DFT results

[r2SCANh] N2 W1 (P6_422): calculated minimum direct band gap = 1.83 eV, calculated band gap with SOC = 1.65 eV, crystal density = 5.70 g/cm³, formation energy with respect to competing phases = 196 meV/atom; vs experimental value: N2 W1 (phase not stated): density = 7.7 g/cm³ (298 K)
[HSE06] α-PtO2 (P-3m1): calculated minimum direct band gap = 3.60 eV
[HSE06] Ga1 I3 In1 (P2_1/c): calculated minimum direct band gap = 3.03 eV, calculated band gap with SOC = 2.82 eV
[HSE06] As4 Cd1 Ge2 Mg1 (I-4): calculated minimum direct band gap = 1.11 eV, calculated band gap with SOC = 1.05 eV
[HSE06] Ca1 O8 Sr1 U2 (C2/m): calculated minimum direct band gap = 3.69 eV
[HSE06] orthorhombic LaFeO3: calculated minimum direct band gap = 3.66 eV
[r2SCAN] La1 O6 Sb1 W1 (Pna2_1): calculated minimum direct band gap = 3.55 eV
[HSE06] GdScO3 (Pnma): calculated minimum direct band gap = 6.18 eV
[HSE06] O3-LiCrO2: calculated minimum direct band gap = 5.01 eV
[r2SCAN+rVV10] CdZn3Te4 (I-42m): calculated minimum direct band gap = 1.61 eV
[HSE06] Ba1 O6 Ta2 (Fm-3m): calculated minimum direct band gap = 3.45 eV, crystal density = 7.84 g/cm³, formation energy with respect to competing phases = 83 meV/atom; vs experimental value: Ba1 O6 Ta2 (hexagonal, P6/mmm): density = 7.65 g/cm³ (experimental density); Ba1 O6 Ta2 (tetragonal, P4/mbm): band gap = 3.8 eV
[HSE06] Al2 Cl7 In1 (C2): calculated minimum direct band gap = 5.19 eV, calculated band gap with SOC = 5.00 eV
[HSE06] scheelite-type SrMoO4: calculated minimum direct band gap = 5.25 eV
[HSE06] Al1 Cu1 Te2 (P2_1/c): calculated minimum direct band gap = 0.94 eV; vs experimental value: Al1 Cu1 Te2 (chalcopyrite, I-42d): band gap = 2.06 eV (300 K)
[HSE06] Cu2CdGeSe3S (Cm): calculated minimum direct band gap = 1.02 eV
[HSE06] Ga1 S1 (R3m): calculated minimum direct band gap = 2.85 eV, calculated band gap with SOC = 2.59 eV; vs experimental value: Ga1 S1 (3-layer polytype, R3m): band gap = 2.53 eV (nanostructure, optical); Ga1 S1 (P63/mmc): smallest direct gap = 2.8 eV (298 K, approximate one-photon absorption edge)
[HSE06] Ge1 O6 Sn2 (P4_2/mnm): calculated minimum direct band gap = 3.03 eV, calculated band gap with SOC = 3.03 eV, crystal density = 6.78 g/cm³, formation energy with respect to competing phases = 29 meV/atom
[HSE06] O4 Sn1 Ti1 (P2/c): calculated minimum direct band gap = 4.58 eV
[HSE06+D3] AlSn2I3Cl4 (P-3): calculated minimum direct band gap = 2.43 eV, calculated band gap with SOC = 1.99 eV, crystal density = 3.75 g/cm³, formation energy with respect to competing phases = 103 meV/atom
[HSEsol] Cs1 S5 Si1 Ta1 (P-1): calculated minimum direct band gap = 1.63 eV, calculated band gap with SOC = 1.63 eV, crystal density = 4.01 g/cm³, formation energy with respect to competing phases = 9 meV/atom
[PBE0] Bi1 Cl3 O3 Y2 (P2_1/m): calculated minimum direct band gap = 6.32 eV, crystal density = 4.91 g/cm³
[r2SCAN+U] lithium niobate-type MgTiO3: calculated minimum direct band gap = 4.14 eV; vs experimental value: MgTiO3 (geikielite, R-3): band gap = 3.7 eV
[r2SCANh] Hf1 Ni1 O12 W3 (R-3): calculated minimum direct band gap = 4.63 eV, crystal density = 5.22 g/cm³, formation energy with respect to competing phases = 43 meV/atom
[HSE06] Gd2HfO5 (Pnma): calculated minimum direct band gap = 5.47 eV
[r2SCAN] Hf2SnN4 (Imma): calculated minimum direct band gap = 2.19 eV
[HSE06] Ba2 P2 Sb1 Ta1 (Pnma): calculated minimum direct band gap = 0.71 eV, calculated band gap with SOC = 0.53 eV
[HSE06] In2 Se7 (P2_12_12_1): calculated minimum direct band gap = 1.59 eV
[HSE06] orthorhombic perovskite LaGaO3: calculated minimum direct band gap = 5.56 eV, calculated band gap with SOC = 5.45 eV, crystal density = 7.23 g/cm³, formation energy with respect to competing phases = 14 meV/atom; vs experimental value: band gap = 4.4 eV, density = 7.208 g/cm³ (perovskite, from unit-cell volume)
[HSE06] Bi7 O20 S3 (P1): calculated minimum direct band gap = 1.90 eV
[HSE06] Na1 O3 P1 (P-1): calculated minimum direct band gap = 7.33 eV
[r2SCAN] Cu3 Ir8 Li4 Sb4 Sc3 Sn6 Zr7 (P2): calculated minimum direct band gap = 0.74 eV
[HSE06] In1 Na2 Sc1 Se4 (P2/m): calculated minimum direct band gap = 1.76 eV, calculated band gap with SOC = 1.37 eV